| Crystal | Symmetry | System | Functional | Remark | Result | lab value |
|---|---|---|---|---|---|---|
| Cd (110) | I4/mmm | t_film = 13.6 Å | r2SCAN | - | surface formation energy 0.33 J/m² | Cd (phase not stated): mean surface energy 0.675 J/m² (563 to 573 K) |
| MgTa2O6 | P42/mnm | - | PET-MAD-S 1.6 (machine-learned potential) | - | V/N 11.4 Å³/atom | volume 11.38 Å³/atom (diffraction) |
| SiGe5C6 | P31m | - | revPBE | doubtful: it includes the strain energy of another functional's geometry | formation energy from the elements 0.46 eV/atom | - |
| ordered InSe0.5Te0.375S0.125 | - | nanosheet | PBE | doubtful | EA 4.30 eV | - |
| MgZn4CdO6 | C2 | - | revPBE+D3(BJ) | - | average electron effective mass 0.18 m_0 | - |
| L12 NiPt3 | Pm-3m | point defect Ni_Pt^{×}, 32 atoms per supercell | PBEsol | - | average outward breathing displacement of the defect's nearest neighbours -0.036 Å; maximum change in position of a host atom 0.045 Å | - |
| HfZr2TiN2 | Amm2 | (010) surface, 3.8 Å film | optB88-vdW | - | work function 3.05 eV | - |
| Ti4CN | I-4m2 | - | PBEsol | - | formation energy from the elements -1.08 eV/atom | - |
| NbSiC2 | P3m1 | - | PBE | - | DOS near EF (about ±0.4 eV) 0.365 states/eV per atom | - |
| Co3Pd | Pmm2 | point defect In_Pd, substitution level 1/8 | LDA | - | a 2.541 Å; lattice parameter b 4.049 Å; c-axis length 4.409 Å; doped-site bond distance d_avg, averaged over the 12 nearest neighbours 2.578 Å; lattice volume change on a per-atom basis 1.062 % | - |
| NiSi (001) | Pmmn | t_film = 4.7 Å | LDA | doubtful: it includes the strain energy of another functional's geometry | surface formation energy 2.00 J/m² | - |
| NbW2S6 | - | neutral S vacancy (next to 2 Nb and 1 W) in a sheet, 27-atom cell | GFN1-xTB (tight binding) | - | DOS near EF (about ±0.4 eV) 0.446 states/eV per atom | - |
| HfSiC2 | - | film with its surfaces parallel to the (11-20) planes, film thickness ~10 Å, plane indexed on the ordered lattice | HSE06 | - | EA 2.54 eV | - |
| CaMg9FeCo | P-6m2 | - | MACE-MPA-0 (machine-learned potential) | - | Debye temperature derived from elastic moduli 344.2 K | - |
| GaBP2 | R3m | - | HSE06@PBE | doubtful | theoretical widest DOS gap near the Fermi level EF 1.199 eV; theoretical energy gap between occupied and unoccupied states 1.199 eV | - |
| carrollite (Co2CuS4) | - | - | LDA | doubtful: it includes the strain energy of another functional's geometry | formation energy referenced to the Fd-3m phases of Co3S4 and Cu3S4 -116.4 meV atom⁻¹ | - |